First-principles data

Crystal, Space group, Case, Theory, Remark, Result, expt.
monoclinic Hg3SSe2, Cc, -, BEEF-vdW, -, bulk modulus 39 GPa, -
trigonal lithium aluminum ditelluride (LiAlTe2), P-3m1, -, DFT-PBEsol, -, static permittivity 21, -
orthorhombic AsGa4NP2, Pmm2, -, DFT (r2SCAN), -, volume 18 Å³/atom, -
orthorhombic GeIr2Sb, Pmc21, -, DFT-PBEsol, -, calculated band gap 0.0 eV, -
rhombohedral BaPbTe2, R-3m, -, HISS, -, calculated smallest direct gap 2.413 eV, -
ScAlO3, R32, -, DFT (r2SCAN), -, density 3.959 g/cm³; mean distance to the nearest neighbour 1.954 Å; lattice constant a 5.067 Å; lattice constant c 13.57 Å; mean distance from the Sc site to its 6 nearest neighbours 2.108 Å, "ScAlO3 (perovskite, Pnma): density 4.28 g/cm³"
NaAlSnPbO6, R3, -, hybrid DFT (HSE06), -, calculated band gap 2.4 eV, -
trigonal O6Ru2Sr, P-31m, under biaxial strain of +0.8% in the (10-10) plane, GAM, -, lowest optical phonon at the zone centre (negative if imaginary) 111.6 cm⁻¹, -
rhombohedral ClCsF6, R-3m, -2% axial strain in the [11-20] direction, DFT-PBEsol, -, lowest optical phonon at the zone centre (negative if imaginary) 34.70 cm⁻¹; mean electronic relative permittivity 2.339; long-wavelength refractive index (mean over directions) 1.529, -
cubic CdRh2, Fd-3m, -, hybrid DFT (HSE06), -, density of states within about 0.2 eV of the Fermi level 0.606 states/eV per atom, -
triclinic B3CsS5, P1, -, AM05, doubtful, hole mass (harmonic mean over directions) 1.972 m_e, -
monoclinic KPb2RbS3, Cm, -, DFT-PBEsol, -, mean electron mass 0.74 m_e, -
pyrite-type lead(IV) oxide, Pa-3, sheared by +4.5% between the [110] and [001] axes, DFT-PBEsol, without LO-TO splitting, top optical phonon 541 cm-1, unstrained PbO2 (P42/mnm): highest zone-centre phonon 653 cm⁻¹ (Raman)
monoclinic Fe2MgO3, C2/m, pressure: 1.5 GPa, AM05, not the ground state, net moment 0.0 μB/atom, -
monoclinic LuNbO2S2, C2, -, DFT (r2SCAN), doubtful, mean electron mass 1.00 m_e, -
cubic Cu4MgZr, F-43m, -, hybrid DFT (HSE06), -, Poisson's ratio (Hill average) 0.296; longitudinal speed of sound in a polycrystal 5.123 km/s; transverse speed of sound in a polycrystal 2.757 km/s; elastic Debye temperature 374.0 K, -
CaAlGaSe4, Ama2, -, DD-RSH-CAM, -, calculated smallest direct gap 4.083 eV, -
GaAl3As2Sb2, P-4m2, -, DFT-PBEsol, -, bulk modulus 62 GPa, -
monoclinic N3Ta2Ti, Cm, -, PET-OMAD-S (machine-learned potential), -, lowest optical phonon at the zone centre (negative if imaginary) 156.2 cm⁻¹, -
alpha-SnS, Pnma, -, vdW-DF-cx, doubtful: it relaxed to a cell whose proportions differ from the given one's by over 8%, calculated band gap 0.6 eV, "band gap 1.16 eV (orthorhombic (GeS-type, Pnma), single crystal, 20 K, x-polarised optical absorption)"
α-hexaboron monoxide, -, pressure: 2 GPa, DFT-PBEsol, -, lowest optical phonon at the zone centre (negative if imaginary) 372.5 cm⁻¹; mean lattice thermal conductivity at 300 K 248.5 W/(m K); lattice thermal conductivity across the c axis at 300 K 272.8 W/(m K); lattice thermal conductivity along the c axis at 300 K 200.1 W/(m K); mean lattice thermal conductivity at 300 K with a single isotope of each element 285.2 W/(m K), -
trigonal Al10MoW, P312, -, DFT (r2SCAN), -, resistivity from phonons at 300 K (in the basal plane) 10.48 μΩ cm; resistivity from phonons at 300 K (along c) 14.91 μΩ cm; electron-phonon coupling constant λ 0.168; electrons' mean free path at 300 K 22.40 nm, -
Be2Hg2STe3, Pmm2, -, DFT (r2SCAN), -, energy of formation -0.3 eV/atom, -
orthorhombic Al3NbPd6Ta2, Cmmm, -, DFT (r2SCAN), -, volume 15 Å³/atom, -
monoclinic CoNiV10, C2/m, -, MACE-MPA-0 (machine-learned potential), -, shear modulus (Hill average) 57.99 GPa; Young's modulus (Hill average) 158.2 GPa; highest zone-centre vibration of the computed cell 240.3 cm⁻¹; Poisson's ratio (Hill average) 0.364; longitudinal speed of sound in a polycrystal 6.351 km/s; transverse speed of sound in a polycrystal 2.937 km/s, -
monoclinic HfMoS8Sn2, C2/m, under biaxial strain of +1.5% in the (010) plane, PET-OMat-S (machine-learned potential), -, "energy relative to the unstrained cell 2.730 meV/atom; mean in-plane stress, positive in tension 1.179 GPa", -
orthorhombic In2STe, Pmn21, -1.2% axial strain in the [001] direction, PET-OMAD-S (machine-learned potential), -, mean lattice thermal conductivity at 300 K 2.006 W/(m K); mean lattice thermal conductivity at 300 K with a single isotope of each element 2.015 W/(m K), -
YMoN3, Ama2, -, r2SCAN+rVV10, -, energy of formation -1.1 eV/atom, -
orthorhombic NbPt2, Immm, "ε_biax = +1.6% in the (001) plane, all other strains zero", SOGGA11, -, lowest optical phonon at the zone centre (negative if imaginary) 92.61 cm⁻¹, -
monoclinic Br2H3IS3Th3, Cm, -, HSE06+D3(BJ), -, calculated smallest direct gap 4.298 eV; shear modulus (Hill average) 25.14 GPa; Young's modulus (Hill average) 62.69 GPa; Poisson's ratio (Hill average) 0.247, -
orthorhombic AlBP2, Pmn21, +0.8% axial strain in the [001] direction, MACE-MPA-0 (machine-learned potential), -, volume 16 Å³/atom, -
orthorhombic FeV2Zn5, C222, in the unit cell of V2AlZn5, HSE12s, -, calculated band gap 0.0 eV, -